crystal & symmetry & functional & volume [Å³/atom] & experiment \\
\hline
CsRu(PO4)2 & P-3c1 & r²SCAN & 15.5 & - \\
ReO₃ & #194 & GGA-PBE & 13.5 & ReO3 (Pm-3m): volume 13.02 Å³/atom (diffraction) \\
Li₃Tl₃Gd₂F₁₂ & #1 & r2SCAN+rVV10 & 15.4 & - \\
RbAu2Sb & P6222 & HSE & 46.2 & - \\